formula  space group  experimental value  method  remark  result
Cu2MgSe6  Pnnm  -  r2SCAN+rVV10  -  calculated density 5.63 g/cm^3; E_coh 3.31 eV per atom; total DOS at the Fermi energy 0.375 per eV per atom
Tc2Y  #15  -  r²SCAN  -  calculated density 8.53 g/cm^3; decomposition energy (negative if stable) 31 meV atom⁻¹; E_coh 5.69 eV per atom; total DOS at the Fermi energy 0.87 per eV per atom
CuO3Sc  #62  -  r2SCAN+U with independent particles and r2SCAN+U's gap, where absorption reaches 1 per μm  by direct transitions alone, 0.05 eV above the indirect gap  absorption onset (α = 1 μm⁻¹) 1.38 eV
tungsten sulfoselenide (WSeS)  #8  WSeS (P3m1): optical gap = 1.84 eV (film, 1 layer, photoluminescence band centre)  HSE06  -  calculated VBM–CBM gap 1.54 eV
Tl3GeTe3  R-3  -  r2SCAN+rVV10  -  net spin moment 0.00 μB per atom
calcite-type thulium borate  -  -  HSE06  -  calculated density 6.66 g/cm^3; decomposition energy (negative if stable) 33 meV atom⁻¹
β-tin selenide  #63  formation enthalpy = -94.5 kJ/mol (β, 298 K)  rev-vdW-DF2  -  E_f -0.46 eV per atom
Re4TaTi3  #229  -  r²SCAN  -  net spin moment 0.00 μB per atom